Calculated properties

## ordered GaP0.5As0.5 in Cmm2, -2% uniaxial strain along [100]
HSE06@PBE results
computed band gap: 1.83 eV
observed: unstrained GaP0.5As0.5 (alloy, F-43m): band gap = 2.0 eV (300 K)

## MnCoLi2O4 in I-4m2
PET-OMat-S (machine-learned potential) results
V/N: 8.9 Å^3/atom

## ordered In1.5Ga0.5O3 in R3
MACE-MPA-0 (machine-learned potential) results
V/N: 12.3 Å^3/atom

## MoSeTe in P-3m1, -1.2% biaxial strain in the (0001) plane
PET-OMAD-S+D3(BJ) (machine-learned potential) results
strain energy Es: 3.516 meV atom⁻¹
mean in-plane stress σ∥ (positive = tensile): -2.294 GPa

## TiO2 (titanium dioxide) in P42/mnm, on the lattice of SnO2
PET-OMat-S (machine-learned potential) results
C44: 75.36 GPa
Poisson's ratio (Voigt–Reuss–Hill average): 0.160
polycrystalline longitudinal elastic wave velocity vl: 6.957 km/s
polycrystalline shear wave velocity: 4.426 km/s
Debye temperature derived from elastic moduli: 622.1 K
observed: unstrained TiO2 (P42/mnm): Poisson's ratio = 0.28 (296 K, purity 99.6%, sample density 4.01 g/cm3), Debye temperature = 781 K (from elastic constants, from Voigt-Reuss-Hill speeds of measured elastic constants); unstrained TiO2 (rutile, P42/mnm): C44 = 125 GPa (single crystal, 293 K), longitudinal speed of sound = 9.253 km/s (single crystal, 298 K, Hill average from single-crystal constants, ultrasonic pulse), transverse speed of sound = 5.076 km/s (single crystal, 298 K, Hill average from single-crystal constants, Brillouin scattering)

## ZrBr2, sheet, on the lattice of ZrI2
r²SCAN results
valence band maximum below the vacuum level: 4.36 eV

## Ge2SiN4 in R3m, -1.5% biaxial strain in the (0001) plane
PBE+D3 results
computed direct gap Eg,dir: 1.884 eV

## AuInSb2 in P3m1
PET-OMAD-S (machine-learned potential) results
V/N: 31.1 Å^3/atom

## ordered Sn0.75Ge0.25O in Cm, at 2 GPa
rev-vdW-DF2 results
harmonic average of the effective mass of holes over crystal directions: 0.981 m_0

## BiSbTe3, sheet
vdW-DF-cx results
remark: doubtful
valence band maximum below the vacuum level: 5.20 eV

## AlGa2InO6 in R3
GGA-PBEsol results
V/N: 10.2 Å^3/atom

## MgPbSSe in R3m, at 6 GPa
GGA-PBE results
computed band gap: 1.61 eV